Calculated properties

- orthorhombic SrCu2SiSe4 [I222]: DFT-PBEsol atomic volume 22 Å^3/atom
- LiNbO3 [P4mm]: rSCAN calculated minimum direct band gap 2.958 eV [experimental value: LiNbO3 (R3c): smallest direct gap 4.3 eV (single crystal, 298 K, direct transition)]
- Ag2Te [Cmcm]: DFT-PBEsol atomic volume 25 Å^3/atom [experimental value: Ag2Te (P21/c): volume 22.61 Å³/atom (diffraction)]
- tetragonal TaP [I41md], uniaxially strained by -2% along [001]: DFT-PBEsol energy relative to the unstrained structure 4.722 meV per atom, uniaxial tensile stress (negative in compression) -4.558 GPa
- rock-salt GaP [Fm-3m]: HSE12s calculated energy gap 0.0 eV [experimental value: GaP (phase not stated): band gap 2.26 eV (indirect, approximate)]
- orthorhombic FePd4Au [Pmmm], spiral order, spins rotating in 90° steps: DFT-r2SCAN magnetic moment per atom 0.0 μB per atom
- K2PdF3I [Amm2]: DFT-PBEsol electron effective mass 0.94 m_e
- trigonal ordered Si0.5Ge0.5 [P3m1]: DFT-HSE06 lattice parameter a 3.919 Å, c-axis length 12.85 Å, D_calc 3.914 g cm⁻³, mean distance to the closest neighbouring atom 2.386 Å